Crystal	Space group	System	Theory	Remark	Calculated energy gap [eV]	experiment
Pd2MgO3	No. 12	same cell size and shape as MgNi2O3	HSE06	-	0.00	-
B5N4P	No. 82	-	RS-DDH	-	4.51	-
ZrAg3NaSe4	No. 215	(111) biaxial strain, ε = -1%	LDA	-	1.01	-
YZr2Ni2	I4/mmm	-	optB86b-vdW	-	0.00	-
ZnMgSSe	No. 160	at 1 gigapascals	r²SCAN	-	2.26	-
HgZn5S3Se3	P3m1	-	PBEsol+U	-	0.95	-
TiSnO3	No. 166	same cell size and shape as ZnTiO3	GGA-PBEsol	doubtful: a control may not isolate what it is meant to, or may not be quite as described	0.27	unstrained TiSnO3 (R-3): band gap 1.82 eV (powder, diffuse reflectance)
AuPdRhZr	No. 47	-0.8% [010] uniaxial strain	SOGGA	-	0.00	-
RhNiP	P-62m	-	HSE06	-	0.00	-
AuCsF6	No. 166	(0001) biaxial strain, ε = -1%	HSE06	-	4.74	-
InMnAgS3	No. 1	(001) biaxial strain, ε = +1%	HSE06	-	1.69	-
pyrochlore Lu2V2O7	Fd-3m	-	LDA+U	-	1.43	-
BiTaLi2O6	No. 146	(0001) biaxial strain, ε = +1%	M06-HF	-	9.23	-
SnCdNaRbS4	No. 82	-	r²SCAN	-	2.43	-
ZnMgTe2	No. 115	(001) biaxial strain, ε = -0.75%	DD-RSH-CAM	-	3.02	-
TiNbAu	P4/nmm	at 16 GPa	HSE06	-	0.00	-
Au4Rb2K4BrCl	No. 119	-	HSE06	-	0.60	-
KScTe2	R-3m	-	WC+SOC	-	0.43	-
Tl6MoO12	R-3	-	r²SCAN	-	0.65	-
CdHg2ZnTe3S	Cm	-	HSE06	-	0.70	-
Al4InIr5	No. 123	-	LAK	-	0.00	-
cristobalite-type BPO4	-	at 12 gigapascals	HSE06	-	10.12	-
FrLuTe2	P63/mmc	-	DD-r²SCANH	-	2.50	-
CsK3H4	I4/mmm	-	GGA-PBEsol	-	2.34	-